Simulation summary

The (001) surface of LaLuO3 (space group P21/m) (13.3 Å film) was studied in PBE+D4, where its CBM depth below vacuum equals 1.2 eV. The (11-20) surface of In2PAs (space group R3m) (8.6 Å film) was studied in PBE, where its CBM depth below vacuum equals 4.1 eV. A (001) slab of monoclinic KSbO$_{2}$ (space group C2/c) (4.6-Å-thick slab) was studied in LAK, where its CBM depth below vacuum equals 2.0 eV. Within HSE06@PBE, an ultrathin sheet of rhombohedral ordered In$_{0.5}$Ga$_{0.5}$S (space group R3m) (2-layer slab) (remark: doubtful) is found to have a CBM depth below vacuum of 4.0 eV. Within HSE06, an ultrathin sheet of monoclinic HfSnS$_{2}$Se$_{2}$ (space group Pm) (2-layer slab) (remark: doubtful) is found to have a CBM depth below vacuum of 6.1 eV. A (11$\bar{2}$0) slab of rhombohedral LiBiO$_{3}$ (space group R$\bar{3}$c) (10.8-Å-thick slab) was studied in LDA, where its CBM depth below vacuum equals 7.5 eV. Within LDA, a sheet of rhombohedral Sb2Se3 (space group R-3m) (2 layers) is found to have a CBM depth below vacuum of 5.3 eV. As measured, Sb2Se3 (Pnma) has an electron affinity of 4.15 eV. An ultrathin sheet of rhombohedral MoS$_{2}$ (1 layer thick) was studied in rSCAN, where its CBM depth below vacuum equals 4.3 eV. As measured, MoS2 (P63/mmc) has an electron affinity of 4 eV. Within vdW-DF-C09, a sheet of Sb2SeTe2 (space group R3m) (1 layer) (remark: doubtful) is found to have a CBM depth below vacuum of 4.8 eV. A (100) slab of orthorhombic HfO$_{2}$ (space group Pca2$_{1}$) (10.5-Å-thick slab) was studied in LDA, where its CBM depth below vacuum equals 3.5 eV. In the lab, HfO2 (phase not stated) shows an electron affinity of 2.7 eV. A (110)-oriented slab of CsI (approximately 11 Å thick, with K on the outermost Cs sites) was studied in LDA, where its CBM depth below vacuum equals 2.5 eV. Within HSE06@PBE, an ultrathin sheet of orthorhombic ordered W$_{0.5}$Mo$_{0.5}$O$_{3}$ (space group Pmn2$_{1}$) (2-layer slab) is found to have a CBM depth below vacuum of 7.1 eV. A (11$\bar{2}$0) slab of rhombohedral ordered Ba$_{0.5}$Sr$_{0.5}$F$_{2}$ (space group R$\bar{3}$m) (8.6-Å-thick slab) was studied in HSE06@PBE, where its CBM depth below vacuum equals 0.8 eV. A (100) slab of monoclinic Pb$_{6}$S$_{5}$Se (space group C2/m) (12.6-Å-thick slab) was studied in PBEsol, where its CBM depth below vacuum equals 3.6 eV. Within PBEsol, a (101) slab of tetragonal Bi$_{2}$O$_{2}$Se (space group I4/mmm) (7.5-Å-thick slab) is found to have a CBM depth below vacuum of 3.0 eV. A (110) slab of rock-salt SrSe (space group Fm$\bar{3}$m) (13.2-Å-thick slab) was studied in r2SCAN, where its CBM depth below vacuum equals 2.0 eV. Experiment gives SrSe (Fm-3m) an electron affinity of 1.77 eV (temperature dependence of conductivity and thermionic emission).